First-principles data

crystal	space group	case	experiment	functional	remark	result
HfW4VN6	P3m1	-	-	DFT (r2SCAN)	not the ground state; doubtful	density 14.39 g/cm³; mean distance to the nearest neighbour 2.150 Å; lattice constant a 2.884 Å; lattice constant c 16.81 Å; mean distance from the W site to its 6 nearest neighbours 2.194 Å
TiTa2V3N6	P3m1	on the lattice of TiTa2Nb3N6	-	DFT-PBEsol	-	density of states within about 0.4 eV of the Fermi level 0.377 states/eV per atom; spin polarisation near the Fermi level -7.30 %; largest spin moment on one atom 0.355 μB
ZrAlSe	P4/nmm	on the lattice of ZrGaSe	-	DFT-PBEsol	without LO-TO splitting	top optical phonon 398 cm-1
Zr3N2	R-3m	at 4.5 GPa	-	DFT-PBEsol	doubtful: the average over energy may be far from the value at the Fermi level itself, and can even change the other way	density of states within about 0.2 eV of the Fermi level 0.538 states/eV per atom
AgNa2LaI6	R3	-	-	HLE17	doubtful	hole mass (harmonic mean over directions) 3.425 m_e
InAlSe3	Cc	-	-	DFT-PBEsol	without LO-TO splitting	top optical phonon 397 cm-1
In2AlAsSb2	P3m1	+2% biaxial strain in the (0001) plane	-	DFT (r2SCAN)	-	lowest optical phonon at the zone centre (negative if imaginary) 26.22 cm⁻¹
LaCu2Al3	P6/mmm	-	-	PET-OMat-S (machine-learned potential)	without LO-TO splitting	top optical phonon 386 cm-1
Sc2HfS4	Cmmm	-	-	MACE-MPA-0 (machine-learned potential)	-	bulk modulus 74 GPa
Ca2Ga3Zn	Cm	-	-	DFT-PBEsol	-	energy of formation -0.5 eV/atom
Ag2PbCl4	C2/m	on the lattice of Ag2PbBr4	-	DFT-PBEsol	-	lowest optical phonon at the zone centre (negative if imaginary) 19.12 cm⁻¹; mean electronic relative permittivity 4.019; long-wavelength refractive index (mean over directions) 2.005
Cu3Au-type Mn3Ge	-	+1.2% uniaxial strain along [001]	-	SCAN+rVV10	doubtful	energy relative to the unstrained cell -14.47 meV/atom; uniaxial stress, positive in tension 3.348 GPa
Mg2SbAsO6	Cmcm	-	-	DFT (r2SCAN)	-	hole mass (harmonic mean over directions) 2.563 m_e; highest zone-centre vibration of the computed cell 964.2 cm⁻¹
Y4Au3Li	P4/mmm	-	-	hybrid DFT (HSE06)	-	lowest optical phonon at the zone centre (negative if imaginary) 39.05 cm⁻¹
Cu2ZnBr4	P-42m	at 4.5 GPa	-	DFT (r2SCAN)	without LO-TO splitting	top optical phonon 232 cm-1
InGaSb2	R3m	-	-	DFT (LDA)	-	density of states within about 0.2 eV of the Fermi level 0.043 states/eV per atom
Pt2Ge3S2Se3	R3m	at 0.5 GPa	-	DFT-PBEsol	-	volume 19 Å³/atom
Na2MoOF5	I4mm	-	-	DFT-PBEsol	-	lowest optical phonon at the zone centre (negative if imaginary) -98.89 cm⁻¹
NbPt2Cu	Pmmm	on the lattice of WPt2Cu	-	optB88-vdW	-	density of states within about 0.2 eV of the Fermi level 0.551 states/eV per atom; mean Fermi velocity 5.542 10⁵ m/s
RuSi2Al6	P-62m	-	-	TM	-	density of states within about 0.2 eV of the Fermi level 0.297 states/eV per atom
SrPdCu2	R-3m	-	-	DFT-PBEsol	-	resistivity times mean free path, ρλ (in the basal plane) 9.995 10⁻¹⁶ Ω m²; resistivity times mean free path, ρλ (along c) 25.04 10⁻¹⁶ Ω m²; Poisson's ratio (Hill average) 0.336; longitudinal speed of sound in a polycrystal 3.878 km/s; transverse speed of sound in a polycrystal 1.926 km/s; elastic Debye temperature 236.9 K
CdB2GeO6	R-3	-	-	B1WC	-	calculated smallest direct gap 5.445 eV
YTl2BiSe4	P2/m	-	-	GW (G0W0 from PBEsol)	-	calculated band gap 1.0 eV
TiMoGe	Pmm2	on the lattice of TiNbGe	-	TASK	-	density of states within about 0.2 eV of the Fermi level 0.480 states/eV per atom
AlB4N5	Imm2	-	-	TPSS	doubtful	hole mass (harmonic mean over directions) 0.774 m_e
Nb2Ni3	Immm	on the lattice of Nb2Pt3	-	DFT-PBEsol	-	lowest optical phonon at the zone centre (negative if imaginary) 62.39 cm⁻¹
HfZrPtSe6	P3m1	-	-	HSE06+D3(BJ)	-	calculated smallest direct gap 1.462 eV
LuScN2	P3m1	-	-	DFT (r2SCAN)	-	calculated smallest direct gap 0.996 eV
pyrochlore lutetium titanate	-	at 3 GPa	-	r²SCAN+D3(BJ)+SOC	-	volume 11 Å³/atom
rhombohedral molybdenum disulphide	-	-1% uniaxial strain along [1-100]	unstrained MoS2 (P63/mmc): highest zone-centre phonon = 470 cm⁻¹ (300 K, infrared reflectivity)	HSE06+D3	without LO-TO splitting	top optical phonon 497 cm-1
KInH2	Cmcm	-	-	DFT (r2SCAN)	doubtful	hole mass (harmonic mean over directions) 0.324 m_e
ZrNbSn	I4/mmm	+3% biaxial strain in the (110) plane	-	DFT (r2SCAN)	-	lowest optical phonon at the zone centre (negative if imaginary) 81.96 cm⁻¹